{"formula": "CuAlSe2", "sg": "R3m, #160", "xc": "DFT (r2SCAN)", "shear modulus of elasticity [GPa]": 26.6, "modulus of elasticity in tension [GPa]": 69.9, "Poisson's coefficient ν": 0.31, "ρ_calc [g/cc]": 4.72, "B [GPa]": 62.1, "universal anisotropic index": 0.89, "expt.": "CuAlSe2 (chalcopyrite, I-42d): density = 4.7 g/cm³, bulk modulus = 84 GPa"}
{"formula": "wolframite-type MnReO4", "sg": "P2/c, #13", "xc": "r2SCAN+U", "shear modulus of elasticity [GPa]": 59.7, "modulus of elasticity in tension [GPa]": 155, "Poisson's coefficient ν": 0.30, "ρ_calc [g/cc]": 7.39, "B [GPa]": 128, "universal anisotropic index": 0.20}
{"formula": "In2SnTe", "sg": "I-42d", "xc": "r2SCAN+rVV10", "shear modulus of elasticity [GPa]": 16.9, "modulus of elasticity in tension [GPa]": 44.2, "Poisson's coefficient ν": 0.31, "ρ_calc [g/cc]": 5.51, "B [GPa]": 38.7, "universal anisotropic index": 0.73}
{"formula": "PdAuGa4", "sg": "P4/mmm, #123", "xc": "DFT (r2SCAN)", "shear modulus of elasticity [GPa]": 19.1, "modulus of elasticity in tension [GPa]": 53.6, "Poisson's coefficient ν": 0.41, "ρ_calc [g/cc]": 8.93, "B [GPa]": 95.1, "universal anisotropic index": 0.78}
{"formula": "K6OSe2", "sg": "P-3m1", "xc": "r2SCAN+rVV10", "shear modulus of elasticity [GPa]": 13.9, "modulus of elasticity in tension [GPa]": 34.7, "Poisson's coefficient ν": 0.24, "ρ_calc [g/cc]": 2.71, "B [GPa]": 22.4, "universal anisotropic index": 0.13}
{"formula": "cubic FeGe", "xc": "DFT (r2SCAN)", "shear modulus of elasticity [GPa]": 66.1, "modulus of elasticity in tension [GPa]": 164, "Poisson's coefficient ν": 0.24, "ρ_calc [g/cc]": 8.10, "B [GPa]": 106, "universal anisotropic index": 0.03, "expt.": "bulk modulus = 130 GPa (cubic B20, 295 K, high-pressure synchrotron powder diffraction)"}
{"formula": "NbAl10", "sg": "Fd-3m", "xc": "DFT (r2SCAN)", "shear modulus of elasticity [GPa]": 43.3, "modulus of elasticity in tension [GPa]": 113, "Poisson's coefficient ν": 0.30, "ρ_calc [g/cc]": 3.10, "B [GPa]": 93.4, "universal anisotropic index": 2.0}
{"formula": "Sc6CSb2", "sg": "Fm-3m, #225", "xc": "DFT (r2SCAN)", "shear modulus of elasticity [GPa]": 43.0, "modulus of elasticity in tension [GPa]": 110, "Poisson's coefficient ν": 0.28, "ρ_calc [g/cc]": 4.76, "B [GPa]": 82.7, "universal anisotropic index": 1.1}
{"formula": "Ba4SrAl6", "sg": "P-6m2, #187", "xc": "DFT (r2SCAN)", "shear modulus of elasticity [GPa]": 16.8, "modulus of elasticity in tension [GPa]": 42.3, "Poisson's coefficient ν": 0.26, "ρ_calc [g/cc]": 3.78, "B [GPa]": 28.9, "universal anisotropic index": 0.27}
{"formula": "Ag2CuVTe4", "sg": "P-42m, #111", "xc": "r2SCAN+rVV10", "shear modulus of elasticity [GPa]": 11.6, "modulus of elasticity in tension [GPa]": 30.3, "Poisson's coefficient ν": 0.31, "ρ_calc [g/cc]": 6.00, "B [GPa]": 26.2, "universal anisotropic index": 0.36}
{"formula": "C8H7NO3S", "sg": "P21/m", "xc": "r2SCAN+rVV10", "shear modulus of elasticity [GPa]": 4.6, "modulus of elasticity in tension [GPa]": 12.2, "Poisson's coefficient ν": 0.31, "ρ_calc [g/cc]": 1.62, "B [GPa]": 10.5, "universal anisotropic index": 0.82}
{"formula": "Eu(SeO3)Cl", "sg": "Pnma", "xc": "DFT (r2SCAN)", "shear modulus of elasticity [GPa]": 16.4, "modulus of elasticity in tension [GPa]": 43.1, "Poisson's coefficient ν": 0.31, "ρ_calc [g/cc]": 4.49, "B [GPa]": 31.1, "universal anisotropic index": 8.0}
{"formula": "Sc5Cu4Ga", "sg": "P4/mmm", "xc": "DFT (r2SCAN)", "shear modulus of elasticity [GPa]": 44.5, "modulus of elasticity in tension [GPa]": 115, "Poisson's coefficient ν": 0.30, "ρ_calc [g/cc]": 5.27, "B [GPa]": 94.0, "universal anisotropic index": 0.53}
{"formula": "LaSc2Si4", "sg": "Immm, #71", "xc": "DFT (r2SCAN)", "shear modulus of elasticity [GPa]": 61.1, "modulus of elasticity in tension [GPa]": 152, "Poisson's coefficient ν": 0.24, "ρ_calc [g/cc]": 4.12, "B [GPa]": 98.1, "universal anisotropic index": 0.54}
{"formula": "Y2Rh2Ga", "sg": "Immm", "xc": "DFT (r2SCAN)", "shear modulus of elasticity [GPa]": 34.1, "modulus of elasticity in tension [GPa]": 93.1, "Poisson's coefficient ν": 0.36, "ρ_calc [g/cc]": 7.55, "B [GPa]": 113, "universal anisotropic index": 1.6}
{"formula": "pyrochlore-type Pd2In2O7", "xc": "DFT (r2SCAN)", "shear modulus of elasticity [GPa]": 105, "modulus of elasticity in tension [GPa]": 271, "Poisson's coefficient ν": 0.29, "ρ_calc [g/cc]": 7.49, "B [GPa]": 213, "universal anisotropic index": 0.02}